formula, symmetry, case, functional, remark, result, measured
TiIrRhPb, "I-4m2, No. 119", -, r²SCAN, -, calculated density 14.05 g cm⁻³; average nearest-neighbor distance 2.806 Å; lattice parameter a 4.148 Å; unit cell dimension c 7.557 Å; mean Pb-site bond distance (CN = 12) 2.848 Å, -
HfRh, "Pmma, No. 51", -, r²SCAN, -, enthalpy of formation -0.88 eV/atom, HfRh (Pm-3m): formation enthalpy = -191.6 kJ/mol (experimental value quoted from Topor and Kleppa)
YCoAl2, "Cmcm, No. 63", at the lattice parameters of YPdAl2, GGA-PBEsol, -, λ_e-ph 0.444; electronic mean free path at room temperature 3.537 nm, -
BaSrZnF6, "Imm2, No. 44", -, GGA-PBEsol, -, enthalpy of formation -3.25 eV/atom, -
Sc4Zn3Si, R-3m, -, BLYP, -, average DOS within approximately ±0.2 eV of the Fermi level 0.730 states/eV per atom, -
TiCuAl4, "Cmmm, No. 65", -, HSE, -, enthalpy of formation -0.04 eV/atom, -
ordered Hf0.25Zr0.25Ti0.5NiGe, "Pm, No. 6", -, GGA-PBEsol, -, lowest zone-center optical phonon frequency (negative if imaginary) 111.7 1/cm, -
SrPd2Al, P63/mmc, -, SevenNet-l3i5 (machine-learned potential), without LO-TO splitting, highest Γ-point phonon frequency 296 1/cm, -
Ba2CaB2O6, R-3m, -, GGA-PBEsol, doubtful: the cell is unstable against strain in DFT, bulk modulus B_0 88 GPa, -
ordered SnS0.4Se0.6, "R-3m, No. 166", at the lattice parameters of Pb5S2Se3, HISS+SOC, doubtful: the gap is so narrow that the bands may be crossed or inverted, theoretical direct band gap 0.055 eV, -
tetragonal barium dioxide, -, uniaxial strain ∥ [110]: +1.5%, PBEsol+D3(BJ), -, ΔE vs. the undeformed cell 1.505 meV per atom; axial stress under uniaxial loading (tensile positive) 2.140 GPa, -
ordered PbCdS1.5Se0.5, "R-3m, No. 166", -, r²SCAN, -, enthalpy of formation -0.69 eV/atom, -
L12 Pt3Ag, "Pm-3m, No. 221", -, PBEsol+SOC, -, mean magnitude of the group velocity on the Fermi surface 3.558 10⁵ m/s, -
CoAlSi, "P2_1/m, No. 11", -, HSE03, without LO-TO splitting, highest Γ-point phonon frequency 459 1/cm, -
AuSnSb, "P2_13, No. 198", -, r2SCAN+rVV10, doubtful: it includes the strain energy of another functional's geometry, enthalpy of formation -0.12 eV/atom, -
TaAu4, "I4/m, No. 87", -, GGA-PBEsol, -, enthalpy of formation -0.03 eV/atom, -
ZrTaFeAl3, "R3m, No. 160", -, GGA-PBEsol, -, average DOS within approximately ±0.2 eV of the Fermi level 0.817 states/eV per atom; spin polarization around the Fermi energy -8.83 %; G_H 97.82 GPa; Young's modulus E in the Hill approximation 239.9 GPa; C11 275.8 GPa; C12 80.92 GPa, -
Mg4CdZnO6, "P-3m1, No. 164", uniaxial strain ∥ [0001]: -0.8%, PET-OMat-S (machine-learned potential), -, direction-averaged lattice contribution to the thermal conductivity at room temperature 7.254 W/m-K; phonon thermal conductivity κ_ph in the plane normal to c at room temperature 7.927 W/m-K; phonon thermal conductivity along the c-axis at room temperature 5.909 W/m-K; directionally averaged lattice thermal conductivity at room temperature without isotope scattering 7.424 W/m-K, -
SrSc2Se4, "Fd-3m, No. 227", -, r²SCAN, -, conduction-band effective mass 0.67 mₑ, -
AlIn3P3Sb, Pm, -1.2% uniaxial strain along [100], TASK, -, theoretical direct band gap 1.321 eV, -
W2RuN, "P-6m2, No. 187", -, MS-PBEl, -, V/N 12.5 A^3/atom, -
CaAlSi, I41md, -, GGA-PBEsol, -, average DOS within approximately ±0.2 eV of the Fermi level 0.361 states/eV per atom; G_H 43.95 GPa; Young's modulus E in the Hill approximation 107.3 GPa; C11 110.0 GPa; C12 27.75 GPa; C13 38.50 GPa, -
BaTiAs2, "P6_3/mmc, No. 194", under biaxial strain of +1.2% in the (0001) plane, r²SCAN, -, V/N 25.0 A^3/atom, -
HfPtSSe3, "P3m1, No. 156", at 1.5 GPa, v2-sregTM, -, theoretical direct band gap 1.011 eV, -
V3Cu5, "Amm2, No. 38", -, r²SCAN, doubtful, average DOS within approximately ±0.2 eV of the Fermi level 0.589 states/eV per atom; spin polarization around the Fermi energy 2.44 %; max. atomic spin moment m_s 2.076 μ_B, -
FrAu3SeS, "Cm, No. 8", -, HSE, doubtful: it includes the strain energy of another functional's geometry, FrAu3Se2–FrAu3S2 mixing energy (P-3m1 endmembers as reference) 2.35 meV per atom, -
BaPtInSn2, "Imm2, No. 44", under biaxial strain of -1.6% in the (001) plane, PET-OMAD-S (machine-learned potential), without LO-TO splitting, highest Γ-point phonon frequency 176 1/cm, -
ScPtGa, P-6m2, -, HSE, without LO-TO splitting, highest Γ-point phonon frequency 240 1/cm, -
Mo3SiGe5, "C2, No. 5", -, r²SCAN, -, maximum zone-centre vibrational frequency of the computational cell 345.7 1/cm; MoSi2–MoGe2 mixing energy (P6222 endmembers as reference) 15.69 meV per atom, -
Na2HgSiSe4, "I-42m, No. 121", -, HISS, -, lowest zone-center optical phonon frequency (negative if imaginary) 38.14 1/cm, -
Ta2BeNb3, "R-3m, No. 166", -, OFR2, -, average DOS within approximately ±0.2 eV of the Fermi level 0.907 states/eV per atom, -
AlGaNP, "P1, No. 1", uniaxial strain ∥ [100]: +2.25%, r²SCAN, -, V/N 15.4 A^3/atom, -